Simulation summary

Task: estimate the r²SCAN result for a chlorine dopant on a selenium site (Cl_Se) (next to 3 Ga) in ScInGa₂Se₆ (P3̄m1) (1 of 18 replaced).
Answer: density of states within about 0.4 eV of the Fermi energy 0.337 states/eV per atom

Task: estimate the PBE result for Cr₄Mo₃WN₈ (P3̄m1) (remark: doubtful).
Answer: V/N 9.2 A^3/atom

Q: What does SCAN give for a neutral titanium antisite on the zirconium site (Ti_Zr) in HfTiZr₂O₈ (I4̄2m) (24-atom supercell, elemental reference states) (remark: doubtful: it includes the strain energy of another functional's geometry)?
A: The defect formation enthalpy ΔH_f is 1.51 eV.

Task: estimate the PBE result for a vanadium dopant on a silicon site (site 3 of 3) in Sn₂Si₃CGe₄ (Imm2) (1 of 9 replaced).
Answer: density of states within about 0.4 eV of the Fermi energy 0.231 states/eV per atom, spin polarisation in the vicinity of the Fermi level 20.99 %, total spin magnetic moment of the cell 1.926 μB and largest local magnetic moment (spin contribution) 1.582 μB

Task: estimate the PBE result for a neutral molybdenum antisite on the tellurium site (Mo_Te) (next to 3 Mo) in WMo₃Se₄Te₄ (Imm2) (cell size N_atoms = 24) (remark: doubtful).
Answer: total spin magnetic moment of the cell 0.224 μB and largest local magnetic moment (spin contribution) 0.129 μB

Q: What does PBEsol give for CaAgP (P6̄2m)?
A: The highest zone-center phonon frequency of the computed cell is 273.1 cm^-1.

Task: estimate the MACE-MPA-0+D3(BJ) (machine-learned potential) result for a neutral vacant sulfur site (Va_S) in SrCaSTe (R3m) (28-atom supercell, elemental reference states).
Answer: defect formation enthalpy ΔH_f 5.17 eV

Task: estimate the HSE06@PBE result for diamond cubic Si (Fd-3m).
Answer: calculated band-gap energy 1.14 eV
Measurements on it find a band gap of 1.12 eV (diamond structure).

Q: What does PBE give for Mo substituting for Ta in TaNb3N4 (P-6m2) (1 in 4)?
A: The lattice constant a is 2.953 Å, the unit-cell parameter c is 11.52 Å, the mean dopant–neighbour distance over the 6 closest atoms is 2.217 Å and the change in average atomic volume is -0.494 %.

Task: estimate the PBEsol result for a (1 0 0)-oriented surface of InGaTe₅ (I4̄) (d_slab = 7.9 Å).
Answer: surface formation energy 0.24 J/m^2

Task: estimate the vdW-DF-cx result for a phosphorus dopant on a tellurium site (P_Te) in MgTe (Cmc2₁) (biaxial ε_∥ = +1.5% on (101̄0), doping level 1/16) (remark: doubtful: it includes the strain energy of another functional's geometry).
Answer: ΔE_sub 2.17 eV

Task: estimate the PET-OMat-S (machine-learned potential) result for TaNbN₂ (Imm2).
Answer: V/N 11.0 A^3/atom

Q: What does MACE-MPA-0+D3(BJ) (machine-learned potential) give for a neutral Ge vacancy in ZrGeO4 (I41/a) (24-atom cell, from the pure elements)?
A: The defect formation enthalpy ΔH_f is 10.75 eV.

Task: estimate the AM05 result for a (101̄1)-oriented surface of Sb₃In₂ (P3̄m1) (d_slab = 10.7 Å).
Answer: density of states within about 0.2 eV of the Fermi energy 0.296 states/eV per atom

Task: estimate the PBE+D3 result for a neutral vacant cadmium site (Va_Cd) (site 2 of 2) in MgCd₂Zn₃O₆ (Cm) (36-atom supercell, elemental reference states) (remark: doubtful: it includes the strain energy of another functional's geometry).
Answer: defect formation enthalpy ΔH_f 4.82 eV

Q: What does LDA give for γ-CuBr?
A: The V/N is 21.3 A^3/atom.
As measured, it has a volume of 23.03 Å³/atom (diffraction).

Q: What does PBE give for the (001) surface of GaBi (P4/nmm) (9.4 Å film)?
A: The work function Φ is 4.34 eV.

Task: estimate the PBE+D3(BJ) result for a 2D form of MgH₄ZnO₄ (P2/m) (2-layer-thick film).
Answer: CBM depth below vacuum 1.28 eV

Task: estimate the PBE result for a (1 1 1)-oriented surface of YSn₃ (Pm3̄m) (d_slab = 5.3 Å) (remark: doubtful: it includes the strain energy of another functional's geometry).
Answer: surface formation energy 0.43 J/m^2

Q: What does PET-OMAD-S (machine-learned potential) give for a (1 0 0)-oriented surface of Co₂GaAs (P2₁) (d_slab = 9.3 Å)?
A: The surface formation energy is 1.81 J/m^2.

Q: What does PBE give for a neutral vacant indium site (Va_In) (site 1 of 3) in In₃GaO₆ (R3) (cell size N_atoms = 40)?
A: The total spin magnetic moment of the cell is 2.999 μB and the largest local magnetic moment (spin contribution) is 0.381 μB.

Task: estimate the PBE result for a sheet of TiS2.
Answer: CBM depth below vacuum 5.72 eV

Task: estimate the PET-OMat-S (machine-learned potential) result for a neutral vacant nitrogen site (Va_N) (next to 6 Ti) in Hf₂Ti₂CN₃ (R3̄m) (32-atom supercell, elemental reference states).
Answer: defect formation enthalpy ΔH_f 2.91 eV

Task: estimate the LDA result for a (0 0 1)-oriented surface of β-MnB (d_slab = 6.2 Å).
Answer: density of states within about 0.2 eV of the Fermi energy 0.845 states/eV per atom, spin polarisation in the vicinity of the Fermi level 28.63 % and largest local magnetic moment (spin contribution) 2.480 μB

Task: estimate the PBE result for a (1 0 0)-oriented surface of CoAuSi₂ (Pmn2₁) (d_slab = 7.0 Å).
Answer: density of states within about 0.2 eV of the Fermi energy 0.570 states/eV per atom

Task: estimate the PET-OMat-S (machine-learned potential) result for the (110) surface of β-brass (CuZn) (Pm-3m) (6.3 Å film).
Answer: surface formation energy 1.08 J/m^2

Task: estimate the PBEsol result for a carbon dopant on a boron site (C_B) in V₅B₂Si (I4/mcm) (dopant: C, 12.5%).
Answer: density of states within about 0.4 eV of the Fermi energy 0.412 states/eV per atom

Task: estimate the r2SCAN+rVV10 result for the (11-20) surface of MgZnO2 (P3m1) (8.2 Å film).
Answer: CBM depth below vacuum 3.28 eV

Q: What does PBEsol give for a (1 0 0)-oriented surface of GaAlP₂ (P4̄m2) (d_slab = 9.7 Å)?
A: The ionization energy is 5.53 eV.

Q: What does PBE give for a (1 0 0)-oriented surface of Cu₂Zn (C2/m) (d_slab = 15.7 Å)?
A: The surface formation energy is 1.32 J/m^2.

Q: What does PBEsol give for a (1 1 0)-oriented surface of CoCuAl (F4̄3m) (d_slab = 7.7 Å)?
A: The work function Φ is 4.63 eV.

Q: What does PBEsol give for a (112̄0)-oriented surface of nickeline (NiAs) (d_slab = 3.6 Å)?
A: The density of states within about 0.4 eV of the Fermi energy is 0.511 states/eV per atom.